{"compound": "ThAl4C4", "space_group": "I4/m", "method": "r²SCAN, from the elastic constants", "compressional wave speed in the polycrystal [km/s]": 7.52, "polycrystalline transverse sound velocity [km/s]": 4.45, "elastic Debye temperature [K]": 630}
{"compound": "Li3Y5Te8", "space_group": "No. 166", "method": "r²SCAN+rVV10", "bulk modulus B [GPa]": 46}
{"compound": "PbHf3Si4O16(210) slab", "space_group": "No. 115", "method": "r²SCAN+rVV10", "surface energy σ [J m⁻²]": 1.72}
{"compound": "Sc2Zr6C7", "space_group": "No. 225", "system": "interstitial H atom (H_{i})", "method": "DFT (r2SCAN)", "binding energy for single-H insertion [eV]": 1.17, "volume change on inserting one H atom [Å³]": -0.5, "ΔM_tot of the cell on adding one H atom [μB]": 0.00}
{"compound": "Zr7NbNi8BAs7", "space_group": "No. 6", "method": "DFT-PBEsol", "crystallographic density Dx [g/cm^3]": 8.29, "energy relative to the most stable decomposition products [meV atom⁻¹]": 42, "N(EF) [per eV per atom]": 0.48}
{"compound": "RhBiSb", "space_group": "No. 14", "method": "DFT (r2SCAN)", "computed energy gap [eV]": 0.00}
{"compound": "Ir3Si2", "space_group": "No. 187", "method": "DFT (r2SCAN)", "volume per atom [Å^3/atom]": 15.0}
{"compound": "Li4Th2Bi2Te3", "space_group": "R-3m", "system": "neutral Te vacancy", "method": "r²SCAN+D4", "change in net spin moment caused by a single vacancy [μB]": 0.00}
{"compound": "Pb21RhV6O28(PO4)7", "space_group": "R3", "method": "r²SCAN+rVV10", "magnetization M [Bohr magnetons per atom]": 0.00}
{"compound": "CaFe2As2", "space_group": "No. 139", "measured": "ordered moment 0.8 μB (for Fe)", "method": "DFT (r2SCAN)", "maximum on-site magnetic moment [μB]": 2.80, "spontaneous magnetization [T]": 0.00, "absolute DOS spin polarization at EF [%]": 0.00, "energy gain of the FM state over the most stable alternative spin configuration [meV per magnetic atom]": -140}
{"compound": "Pd2HfGa", "space_group": "P63/mmc", "method": "DFT-PBEsol", "E_f [eV per atom]": -0.77}
{"compound": "ZrO2", "space_group": "No. 61", "measured": "ZrO2 (P21/c): volume 11.70 Å³/atom (diffraction)", "method": "DFT (r2SCAN)", "volume per atom [Å^3/atom]": 13.3}
{"compound": "AgInI2", "space_group": "No. 140", "method": "DFT (r2SCAN)", "volume per atom [Å^3/atom]": 33.9}
{"compound": "FeCoGa6", "space_group": "No. 65", "method": "DFT-PBEsol", "volume per atom [Å^3/atom]": 15.3}
{"compound": "YAu3Zn2", "space_group": "No. 59", "method": "DFT (r2SCAN)", "magnetization M [Bohr magnetons per atom]": 0.00}
{"compound": "Sc2Pt11Bi4", "space_group": "No. 38", "method": "DFT (r2SCAN)", "volume per atom [Å^3/atom]": 20.4}
{"compound": "nickeline (NiAs)", "space_group": "No. 194", "system": "(20-21) face, NM calculation", "method": "DFT (r2SCAN)", "surface energy σ [J m⁻²]": 0.91}
{"compound": "Bi2Sc3Zr3N4", "space_group": "No. 58", "method": "DFT (r2SCAN)", "E_f [eV per atom]": -1.43}
{"compound": "Sc2Zr7N10", "space_group": "No. 194", "method": "DFT (r2SCAN)", "crystallographic density Dx [g/cm^3]": 6.27, "energy relative to the most stable decomposition products [meV atom⁻¹]": 72, "cohesive energy [eV per atom]": 6.93, "N(EF) [per eV per atom]": 0.20}
{"compound": "Rb2CaSnO4", "space_group": "Pbcn", "method": "r²SCAN+rVV10", "E_f [eV per atom]": -2.18}
{"compound": "CrV2Te3", "space_group": "No. 182", "method": "r²SCAN+rVV10", "crystallographic density Dx [g/cm^3]": 6.52, "energy relative to the most stable decomposition products [meV atom⁻¹]": 32, "cohesive energy [eV per atom]": 4.04, "N(EF) [per eV per atom]": 0.17}
{"compound": "LaY10AcN12", "space_group": "No. 99", "method": "DFT (r2SCAN)", "bulk modulus B [GPa]": 124}
{"compound": "FeNi6Si", "space_group": "P4/mmm", "method": "DFT (r2SCAN)", "E_f [eV per atom]": -0.26}
{"compound": "BaSrAlSbO6", "space_group": "No. 216", "method": "DFT (r2SCAN)", "bulk modulus B [GPa]": 171}